{"compound": "(110) Ir3Rh5 surface", "space_group": "P4/mmm, tetragonal", "system": "5.7 Å film", "method": "HSE", "remark": "doubtful: it includes the strain energy of another functional's geometry", "surface energy [J/m²]": 2.9}
{"compound": "pyrite-type GeN2", "system": "Cd substituting for Ge, 1 in 8", "method": "MS2", "remark": "doubtful: it includes the strain energy of another functional's geometry", "substitution energy E_sub [eV]": 4.1}
{"compound": "CaYAgS3", "space_group": "C2/m", "system": "Se substituting for S (next to 4 Ag and 2 Y), 1 in 18", "method": "HSE", "computed max. energy gap near EF [eV]": 1.501, "computed ε(lowest unoccupied) − ε(highest occupied) [eV]": 1.501}
{"compound": "(110) CaGaI3 surface", "space_group": "C2/m, monoclinic", "system": "19.4 Å film", "method": "HSE", "computed direct band gap [eV]": 3.777}
{"compound": "(010) SrLaO4 surface", "space_group": "Cm, monoclinic", "system": "6.1 Å film", "method": "BLYP", "work function Φ [eV]": 3.7}
{"compound": "HgSb2", "system": "(110) film, about 10 Å thick, with P for the outermost Sb", "method": "r²SCAN", "work function Φ [eV]": 4.8}
{"compound": "CePd2In8", "space_group": "C2/m, monoclinic", "method": "PET-OMat-S (machine-learned potential)", "Debye characteristic temperature from elastic data [K]": 192.2}
{"compound": "InGa7P5As3", "space_group": "Pm", "system": "N substituting for P (site 1 of 5), 1 in 10", "method": "DD-r2SCANH", "computed max. energy gap near EF [eV]": 0.432, "computed ε(lowest unoccupied) − ε(highest occupied) [eV]": 0.432}
{"compound": "KClF2", "space_group": "R-3m, rhombohedral", "method": "GGA-PBEsol", "formation energy [eV atom⁻¹]": -1.7}
{"compound": "(001) NiTi2O5 surface", "space_group": "Cmcm, orthorhombic", "system": "14.8 Å film", "method": "HISS", "largest atomic spin magnetic moment [μ_B]": 1.759}
{"compound": "CaPbHf2O6", "space_group": "Imm2, orthorhombic", "system": "neutral Ca on the Pb site, 40-atom cell, from the pure elements", "method": "OFR2", "remark": "doubtful: it includes the strain energy of another functional's geometry", "defect formation energy [eV]": -3.9}
{"compound": "Cu2Ni3Pd2", "space_group": "Cm, monoclinic", "method": "EAM (force field)", "speed of sound (shear waves, polycrystal) [km/s]": 2.137, "Debye characteristic temperature from elastic data [K]": 308.4}
{"compound": "YCo4Sn6", "space_group": "I-42m, tetragonal", "method": "r2SCAN+rVV10", "D(E) averaged from about 0.4 eV below to about 0.4 eV above EF [states/eV per atom]": 0.542}
{"compound": "MgScSe2", "space_group": "P-3m1", "system": "Cl substituting for Se (next to 3 Mg and 3 Sc), 1 in 18", "method": "LDA", "remark": "doubtful: it includes the strain energy of another functional's geometry", "substitution energy E_sub [eV]": 0.6}
{"compound": "(11-20) Nb2VWC3 surface", "space_group": "R3m, rhombohedral", "system": "6.1 Å film", "method": "HSE", "remark": "doubtful: it includes the strain energy of another functional's geometry", "surface energy [J/m²]": 3.0}
{"compound": "UAuSn", "space_group": "P63/mmc", "system": "(11-20) surface, 5.0 Å film", "method": "LDA", "remark": "doubtful: it includes the strain energy of another functional's geometry", "surface energy [J/m²]": 1.2}
{"compound": "(11-20) RbK5As2 surface", "space_group": "P3m1, trigonal", "system": "11.5 Å film", "method": "HSEsol", "computed energy band gap [eV]": 0.4}
{"compound": "TaNb2CN2", "space_group": "P-6m2", "method": "r²SCAN", "D(E) averaged from about 0.4 eV below to about 0.4 eV above EF [states/eV per atom]": 0.325}
{"compound": "InAl4P2As3", "space_group": "Cm", "system": "(010) surface, 6.0 Å film", "method": "r²SCAN", "computed energy band gap [eV]": 0.8}
{"compound": "CaTiIr2Ge", "space_group": "I-4m2", "system": "(100) surface, 6.0 Å film", "method": "HSE12s", "work function Φ [eV]": 3.7}
{"compound": "Li6CuB4O10", "space_group": "P1, triclinic", "system": "neutral vacancy on the Li sublattice (site 6 of 6), 42-atom cell", "method": "r2SCAN0", "computed ε(lowest unoccupied) − ε(highest occupied) [eV]": 3.278, "total spin moment per cell [μ_B]": 1, "largest atomic spin magnetic moment [μ_B]": 0.755}
{"compound": "NaC2O2", "space_group": "P2_1/c, monoclinic", "system": "Ca substituting for Na, 1 in 8", "method": "r2SCAN+rVV10", "remark": "doubtful: it includes the strain energy of another functional's geometry", "substitution energy E_sub [eV]": -0.9}
{"compound": "(100) SrRu2SiP surface", "space_group": "I4mm, tetragonal", "system": "8.2 Å film", "method": "optB86b-vdW", "work function Φ [eV]": 4.1}
{"compound": "MgHf2Ni2", "space_group": "P4/mbm, tetragonal", "method": "GGA-PBEsol", "D(E) averaged from about 0.2 eV below to about 0.2 eV above EF [states/eV per atom]": 0.697, "isotropic shear modulus μ (Hill approximation) [GPa]": 54.05, "isotropic Young's modulus in the Voigt–Reuss–Hill (VRH) scheme [GPa]": 142.2, "stiffness matrix element C11 [GPa]": 177.4, "stiffness matrix element C12 [GPa]": 107.3, "stiffness matrix element C13 [GPa]": 96.77}
{"compound": "Sc4SeS3", "space_group": "P6_3/mmc, hexagonal", "method": "r2SCAN-L", "D(E) averaged from about 0.4 eV below to about 0.4 eV above EF [states/eV per atom]": 0.491}
{"compound": "(110) Mn2FePdNi2 surface", "space_group": "P4mm, tetragonal", "system": "5.8 Å film", "method": "HSE", "remark": "doubtful: the cells may be in different spin or electronic states, so their differences needn't come from the stated change", "D(E) averaged from about 0.2 eV below to about 0.2 eV above EF [states/eV per atom]": 0.210, "spin polarization ratio near the Fermi energy [%]": 12.60}
{"compound": "(110) TaNb2W3 surface", "space_group": "P4/mmm, tetragonal", "system": "4.5 Å film", "method": "PET-OMat-S (machine-learned potential)", "surface energy [J/m²]": 2.6}
{"compound": "(100) MgAg2TiSe4 surface", "space_group": "I-4, tetragonal", "system": "14.8 Å film", "method": "mTASK", "valence band maximum below the vacuum level [eV]": 6.2}
{"compound": "(11-20) MgRh4Zn3 surface", "space_group": "R-3m, rhombohedral", "system": "4.2 Å film", "method": "GGA-PBEsol", "remark": "doubtful", "D(E) averaged from about 0.2 eV below to about 0.2 eV above EF [states/eV per atom]": 1.551}
{"compound": "Rh2CuAl", "space_group": "P4/mmm, tetragonal", "system": "Ga substituting for Al, 1 in 8", "method": "r2SCAN+SOC", "substitution energy E_sub [eV]": 0.7}
{"compound": "wurtzite-stannite MgCu2SiS4", "system": "Pb substituting for Si, 1 in 4", "method": "TM", "remark": "doubtful", "computed max. energy gap near EF [eV]": 1.065, "experimental value": "undoped MgCu2SiS4 (Pmn21): band gap = 3.2 eV (powder, UV/Vis/NIR diffuse reflectance)"}
{"compound": "Pd20AgAu3", "space_group": "I4/mmm", "method": "EAM (force field)", "atomic volume [Å³ per atom]": 15}